Compound  Symmetry  System  Method  Remark  Result  lab value
MoAl4  Cm  Pt substituting for Al (site 4 of 7), 1 in 24  vdW-DF2  doubtful: this method may have relaxed the cell to another structure than the given one  D(E) averaged from about 0.4 eV below to about 0.4 eV above E$_F$ 0.331 states/eV per atom  -
ReO3  P6/mmm  (10-10) surface, 12.3 Å film  LDA  doubtful: it includes the strain energy of another functional's geometry  E$_{surf}$ 1.33 J/m^2  -
TiLi$_2$F$_6$  No. 162  -  HSE06  -  mean atomic volume 10.2 A^3/atom  TiLi2F6 (P42/mnm): volume 10.64 Å³/atom (diffraction)
2H-MoTe$_2$  No. 194  Sn$_\text{Mo}$, 1 out of 8  r2SCAN+rVV10  -  lattice parameter along the a axis 3.553 Å; c lattice constant 14.51 Å; average bond length at the dopant site (6 nearest neighbors) 2.979 Å; relative change in mean atomic volume 3.694 %  -